* zinc selenide (I4/m): DFT (PBEsol) average volume per atom 26.6 Å³ per atom; vs lab value: ZnSe (F-43m): volume 22.76 Å³/atom (diffraction)
* wurtzite zinc oxide (P63mc), uniaxial strain ε = -1% along [1-100]: HISS calculated lowest direct bandgap 3.461 eV, strain energy Es 0.522 meV/atom, uniaxial stress (+ tensile, − compressive) -1.411 GPa; vs lab value: unstrained ZnO (wurtzite, P63mc): band gap 3.37 eV (bulk)
* HgBeZnTe3 (P3m1): r2SCAN meta-GGA average volume per atom 28.7 Å³ per atom
* MgP2O6 (P-31m): SevenNet-0 (machine-learned potential) Hill shear modulus 96.08 GPa, VRH Young's modulus 196.5 GPa, elastic tensor component C11 284.9 GPa, elastic tensor component C12 12.49 GPa, elastic tensor component C13 -15.10 GPa, elastic tensor component C33 133.8 GPa
* Mo5 Nb2 Ta1 (I4/mmm): LDA (VWN) DOS near EF (about ±0.2 eV) 0.543 states/eV per atom
* Cs1 I5 Mg1 Rb2 (Immm): DFT (PBEsol) B0 13 GPa
* Ge1 I1 K1 O6 (P312): r2SCAN meta-GGA D_calc 4.196 g/cm³, average nearest-neighbor distance 1.987 Å, unit-cell parameter a 5.028 Å, unit cell dimension c 6.048 Å, ⟨d⟩ from the K site to its 6 NNs 2.739 Å
* As2 Au1 Ge1 (C2/m): r2SCAN meta-GGA DOS near EF (about ±0.2 eV) 0.317 states/eV per atom, mean Fermi speed 9.253 10⁵ m/s
* As1 Ga1 In3 Sb3 (Pmm2): optB88-vdW lowest q = 0 optical phonon frequency ν_opt (minus sign if imaginary) 28.85 cm-1
* Au1 H2 Li1 (R-3m), uniaxial strain ε = -3% along [0001]: HSE06 hybrid DFT calculated band gap 0.96 eV
* copper germanium selenide (P31m): revTPSS DOS near EF (about ±0.4 eV) 0.453 states/eV per atom
* Cu1 Ga2 Li1 Se4 (I-4): DFT (PBEsol) direction-averaged hole mass mh (harmonic mean) 0.328 m₀, Hill shear modulus 23.24 GPa, VRH Young's modulus 60.89 GPa, elastic tensor component C11 72.56 GPa, elastic tensor component C12 42.36 GPa
* As2 Ga4 In1 Sb3 (Imm2): DFT-LDA ΔHf -0.18 eV/atom
* SrRhGeSi2 (I4mm): DFT (PBEsol) electron-phonon resistivity at 300 K 30.8 μΩ·cm
* Ag1 Co4 Nb1 (F-43m): DFT (PBEsol) D_calc 9.923 g/cm³, average nearest-neighbor distance 2.480 Å, unit-cell parameter a 6.636 Å, ⟨d⟩ from the Co site to its 6 NNs 2.346 Å
* Ba3 Hf1 O9 Ti1 Zr1 (P3m1), +1% (0001) biaxial strain: HSE06 hybrid DFT (0001) out-of-plane strain -0.630 %